Simulation summary

crystal	symmetry	case	theory	remark	result	experimental value
cubic NiFe2	Fm-3m	-	DFT (PBE)	-	density of states within about 0.2 eV of the Fermi energy 1.055 states/eV per atom; spin polarisation of the electronic states near the Fermi level -75.22 %; maximum local spin moment 2.870 μ_B	-
fluorite-type lead difluoride	-	-1.2% biaxial strain parallel to (001)	DFT (PBE)	-	density 7.664 g/cc; mean nearest-neighbour (NN) spacing 2.584 Å; shortest Pb nearest-neighbour distance 2.584 Å; longest Pb–X distance (X = first-shell neighbor) 2.584 Å; perpendicular strain ε_⊥ along the (001) normal 1.162 %	unstrained PbF2 (cubic, fluorite type (C1), Fm-3m): density 7658 kg/m³, or 7.658 g/cm³
Sc3In2N5	I4/mmm	+2.25% uniaxial strain along [001]	DFT (r2SCAN)	-	electron effective mass 0.34 m_0	-
monoclinic Hg3ZnSe2TeS	Pm	-	MACE-MPA-0 (machine-learned potential)	-	mean atomic volume 29.6 A^3/atom	-
ZrVSe4	Pc	-	DFT (LDA)	-	total magnetic moment per atom 0.17 Bohr magnetons per atom	-
Zn2SSe	Cm	-	DFT (PBEsol)	-	theoretical bandgap 1.59 eV	-
Mo2AlC MAX phase	-	-	DFT (LDA)	-	theoretical bandgap 0.00 eV	-
rhombohedral lanthanum aluminum oxide	R-3	-	DFT (PBE)	-	E_form -2.98 eV atom⁻¹	LaAlO3 (perovskite, R-3c): formation enthalpy -1801.6 kJ/mol, or -3.7345 eV/atom (298 K)
rhombohedral NiClI	R3m	-	DFT (LDA)	-	maximum local spin moment 1.147 μ_B; polycrystalline shear modulus in the Voigt-Reuss-Hill approximation 18.46 GPa; aggregate Young's modulus Y (VRH) 47.16 GPa; C11 87.03 GPa; C12 29.52 GPa; C13 15.93 GPa	-
monoclinic Fe3Co4Ni5	P2/m	[001]–[010] shear strain: +3%	MEAM (force field)	-	strain energy per atom 3.592 meV atom⁻¹; shear stress component 3.408 GPa	-
monoclinic ScLuAl2Se6	P21/c	-	SevenNet-0 (machine-learned potential)	-	polycrystalline shear modulus in the Voigt-Reuss-Hill approximation 22.46 GPa; aggregate Young's modulus Y (VRH) 59.46 GPa; Voigt-Reuss-Hill Poisson ratio ν_VRH 0.324; isotropic aggregate V_P 4.054 km/s; shear sound speed (polycrystalline) 2.070 km/s; elastic-constant Debye temperature T_D 240.4 K	-
rhombohedral Y3InN4	R-3m	biaxially strained by +2.4% in the (0001) plane, cell otherwise fixed	DFT (PBE)	-	mean nearest-neighbour (NN) spacing 2.458 Å; shortest Y nearest-neighbour distance 2.438 Å; longest Y–X distance (X = first-shell neighbor) 2.493 Å	-
MgTe	P6422	-	DFT (LDA)	-	mean atomic volume 29.3 A^3/atom	MgTe (P63mc): volume 32.42 Å³/atom (diffraction)
tetragonal Na3BiO4	I-42m	-	DFT (PBE)	-	E_form -1.28 eV atom⁻¹	Na3BiO4 (P2/c): formation enthalpy -288 kcal/mol, or -1.56 eV/atom (298 K)
tetragonal V2FeAu	P4/mmm	-	DFT (PBEsol)	-	mean atomic volume 13.4 A^3/atom	-
trigonal Ga4PAs3	P3m1	-	PET-OMat-S (machine-learned potential)	-	mean atomic volume 23.0 A^3/atom	-
trigonal CSi2	P-3m1	+1.5% [11-20] uniaxial strain, lateral dimensions fixed	DFT (PBEsol)	-	theoretical bandgap 0.00 eV	-
cinnabar-type mercury(II) telluride	-	at p = 2 GPa	DFT (PBEsol)	without LO-TO splitting	ω_max(Γ) 167 cm⁻¹	HgTe (zinc blende, F-43m): highest zone-centre phonon 116 cm⁻¹ (film, 1.5 K, resonant Raman scattering)
monoclinic CoNi3Si8	C2/m	-	MS2	-	density of states within about 0.4 eV of the Fermi energy 0.175 states/eV per atom	-
cubic nickel bismuthide	Fm-3m	lattice parameters set to CuBi values	DFT (PBE)	-	total magnetic moment per atom 0.00 Bohr magnetons per atom	-
orthorhombic In8SeSTe6	Cmm2	at p = 3 GPa	DFT (PBE)	-	longest In–X distance (X = first-shell neighbor) 3.511 Å; change in cell volume -12.21 %	-
CdZnCl4	-	2D sheet, in-plane ε_xx = ε_yy = +2.4%	MACE-MPA-0 (machine-learned potential)	-	strain energy per atom 6.151 meV atom⁻¹; avg. in-plane σ_2D (tension > 0) 0.935 N/m	-
monoclinic GaAl3P2As2	Pm	uniaxial [001] strain of +1.6%	DFT (PBEsol)	doubtful	static k value 11.9	-
CdAs	Pbca	-0.8% biaxial strain in the (001) plane	HSE06@PBE	-	theoretical bandgap 0.63 eV	-
trigonal tin(IV) oxide	P3221	-	mBJ	-	theoretical bandgap 3.81 eV	SnO2 (phase not stated): band gap 3.6 eV (bulk, approximate)
PbCaFeBiO6	F-43m	on the lattice of PbCaFeNbO6	AM05+U	-	total magnetic moment per atom 0.43 Bohr magnetons per atom	-
akimotoite (magnesium metasilicate)	-	-1.5% biaxial strain parallel to (0001)	DFT (r2SCAN)	-	lattice constant a 4.660 Å; lattice parameter c 13.63 Å; density 3.904 g/cc; mean nearest-neighbour (NN) spacing 1.795 Å; shortest Mg nearest-neighbour distance 1.974 Å; longest Mg–X distance (X = first-shell neighbor) 2.147 Å	unstrained MgSiO3 (R-3): a = 4.729, c = 13.561 Å (single crystal, single-crystal X-ray diffraction); unstrained MgSiO3 (ilmenite, R-3): density 3.8 g/cm³ (298 K)
trigonal BiSbS2	P3m1	-	DFT (LDA)	-	E_form -0.28 eV atom⁻¹	-
CaF2-type nickel disilicide	-	-	GFN1-xTB (tight binding)	-	C11 94.73 GPa; C12 98.84 GPa; C44 18.72 GPa	-
orthorhombic Re3B	Cmcm	-	DFT (PBE)	-	lattice constant a 2.903 Å; length of lattice vector b 9.395 Å; lattice parameter c 7.344 Å; density 18.88 g/cc; mean nearest-neighbour (NN) spacing 2.234 Å; shortest Re nearest-neighbour distance 2.219 Å	a = 2.89, b = 9.313, c = 7.258 Å (diffraction, on the paper's own axes), density 19.36 g/cm³ (orthorhombic, theoretical density)
tungsten(IV) selenide	-	2D sheet, in-plane ε_xx = ε_yy = -1.2%	DFT (r2SCAN)	-	CBM depth below vacuum 5.09 eV	-
AuBS2	Pmc21	-	optB88-vdW	-	mean atomic volume 20.3 A^3/atom	-